PBE+D3(BJ) run on BiOCl (bismuth oxychloride) (Pnma) finished: average volume per atom = 19 Å³ per atom; vs expt.: BiOCl (P4/nmm): volume = 18.59 Å³/atom (diffraction)
GFN1-xTB (tight binding) run on SnBi4Te7 (P-3m1) finished: average volume per atom = 29 Å³ per atom
PBE+D3 run on beta-indium monoselenide, +0.8% biaxial strain in the (0001) plane finished: average volume per atom = 31 Å³ per atom
PBE+D4 run on Ba4As3 (I-43d), -1.5% uniaxial strain along [001] finished: average volume per atom = 35 Å³ per atom
r2SCAN run on Mo3Al8 (C2/m), -1% uniaxial strain along [010] finished: average volume per atom = 15 Å³ per atom
PET-OMAD-S (machine-learned potential) run on Rb2TaNbO6 (P4/mmm) finished: average volume per atom = 13 Å³ per atom
PBEsol run on V2O5 (vanadium pentoxide) (Cmmm) finished: average volume per atom = 11 Å³ per atom; vs expt.: V2O5 (Pmmn): volume = 12.65 Å³/atom (diffraction)
PBEsol run on RbLaTiO4 (I4mm), -1.6% biaxial strain in the (100) plane finished: average volume per atom = 16 Å³ per atom
rev-vdW-DF2 run on WTi3SSe7 (P3m1) finished: average volume per atom = 21 Å³ per atom
SevenNet-l3i5 (machine-learned potential) run on LiBO2 (P21/c) finished: average volume per atom = 10 Å³ per atom; vs expt.: volume = 9.26 Å³/atom (diffraction)
SevenNet-l3i5 (machine-learned potential) run on CaCu2ZrSn2 (R3m) finished: average volume per atom = 22 Å³ per atom
r2SCAN run on BaAgAs (P6_3/mmc) finished: average volume per atom = 28 Å³ per atom; vs expt.: volume = 27.32 Å³/atom (diffraction)